formula  symmetry  system  method  remark  result  observed
rhombohedral Br6 Li2 Rb1 Sb1  R-3  -  HSE06  -  calculated band gap 3.69 eV  -
hexagonal ordered Li3As0.5Sb0.5  P-6m2  -  r²SCAN  -  lattice constant a 4.515 Å; lattice constant c 8.058 Å; density 2.782 g/cm³; mean distance to the nearest neighbour 2.595 Å  -
cubic Al1 Nb1 Rh2  Fm-3m  -  HSE06  -  calculated band gap 0.00 eV  -
orthorhombic Al1 As1 Ga1 In1 P2  C2221  -  SOGGA  -  Vickers hardness (empirical estimate) 5.879 GPa; longitudinal speed of sound in a polycrystal 5.460 km/s; transverse speed of sound in a polycrystal 3.010 km/s; elastic Debye temperature 354.1 K  -
HfTa3Si2  Fmm2  -  PBEsol  -  longitudinal speed of sound in a polycrystal 5.356 km/s; transverse speed of sound in a polycrystal 3.137 km/s; elastic Debye temperature 408.4 K  -
α-VIr  -  ε_[100] = -1.5%, uniaxial  SG4  -  lowest optical phonon at the zone centre (negative if imaginary) 123.7 cm⁻¹  -
hexagonal In1 Ni6 Ta1  P-6m2  -  PET-OMat-S (machine-learned potential)  -  formation energy -0.20 eV/atom  -
NbSe2IBr  P-1  -  r2SCAN+D3(BJ)  -  calculated band gap 1.16 eV  -
orthorhombic In1 Te1  Fmm2  -  r2SCAN+D3(BJ)  -  volume 36.5 Å³/atom  In1 Te1 (Fm-3m): volume = 29.22 Å³/atom (diffraction)
monoclinic Al1 Ga1 Se3  Cc  -  r²SCAN  -  transverse speed of sound in a polycrystal 2.288 km/s; elastic Debye temperature 256.5 K  -
chalcopyrite ZnSnP2  I-42d  -  PBEsol0  -  calculated band gap 2.23 eV  band gap = 1.45 eV (chalcopyrite, 300 K, direct, undoped)
rhombohedral Bi1 Cd2 O6 Sc1  R3  -  PBE0+SOC  without LO-TO splitting  highest zone-center phonon frequency 676 cm-1  -